Calculated properties

| crystal | space group | case | measured | method | remark | highest Γ-point phonon frequency [cm⁻¹] |
|---|---|---|---|---|---|---|
| TaPd6Sb | P4/mmm | - | - | MACE-MPA-0 (machine-learned potential) | without LO-TO splitting | 211 |
| Sn2BiSbTe5 | Cmc21 | - | - | PET-OMat-S (machine-learned potential) | without LO-TO splitting | 150 |
| Co4AgFe | Pmm2 | - | - | PBEsol | without LO-TO splitting | 272 |
| ZnRhTe | F-43m | - | - | SevenNet-l3i5 (machine-learned potential) | without LO-TO splitting | 163 |
| Ni4Cu2InGa | I4/mmm | - | - | PET-OMat-S (machine-learned potential) | without LO-TO splitting | 286 |
| TiN2O6F2 | P-3m1 | - | - | SevenNet-0+D3(BJ) (machine-learned potential) | without LO-TO splitting | 1121 |
| InB3PBi3 | Pmm2 | - | - | PET-OMAD-S (machine-learned potential) | without LO-TO splitting | 685 |
| SrLuAgSSe2 | Cmcm | - | - | SevenNet-0 (machine-learned potential) | without LO-TO splitting | 222 |
| ordered Hg0.375Zn0.625S0.75Te0.25 | P3m1 | - | - | PBEsol | without LO-TO splitting | 327 |
| Ag7Au2 | I4/mmm | - | - | EAM (force field) | without LO-TO splitting | 166 |
| FrKNaAs | P-3m1 | - | - | PBEsol | without LO-TO splitting | 167 |
| Sc3AsS3 | P21/m | - | - | r²SCAN | without LO-TO splitting | 382 |
| TaCo3B2 | P6/mmm | - | - | PBEsol | without LO-TO splitting | 748 |
| Zr2Pt7 | C2/m | - | - | EAM (force field) | without LO-TO splitting | 190 |
| PtCoO2 | R-3m | - | highest zone-centre phonon = 728 cm⁻¹ (delafossite, A1g, highest of Raman-active modes only, Raman scattering) | PBEsol | without LO-TO splitting | 711 |
| W4PtGaS8 | F-43m | - | - | GFN1-xTB (tight binding) | without LO-TO splitting | 598 |
| YTaO4 | P-4m2 | at 7.5 GPa | YTaO4 (C2/c) at ambient pressure: highest zone-centre phonon = 825 cm⁻¹ (powder, Raman at room temperature) | r²SCAN | without LO-TO splitting | 706 |
| Cd3HgZn3S7 | R3m | - | - | PET-OMat-S (machine-learned potential) | without LO-TO splitting | 317 |
| SnF4 | C2/c | at 3 GPa | - | r²SCAN+D3(BJ) | without LO-TO splitting | 557 |
| ZnPtAg3 | Cm | - | - | PET-MAD-S 1.6 (machine-learned potential) | without LO-TO splitting | 178 |
| In3S4 | Cmmm | - | - | PET-MAD-S 1.6 (machine-learned potential) | without LO-TO splitting | 283 |
| CrAu4Mg3 | I4/mmm | - | - | SevenNet-l3i5 (machine-learned potential) | not the ground state; doubtful: it relaxed to a cell whose proportions differ from the given one's by over 8%; without LO-TO splitting | 244 |
| Ba2Pd3 | R-3m | - | - | MACE-MPA-0 (machine-learned potential) | without LO-TO splitting | 156 |
| Cr2Pt3Cu | P4/mmm | - | - | PET-OMat-S (machine-learned potential) | without LO-TO splitting | 275 |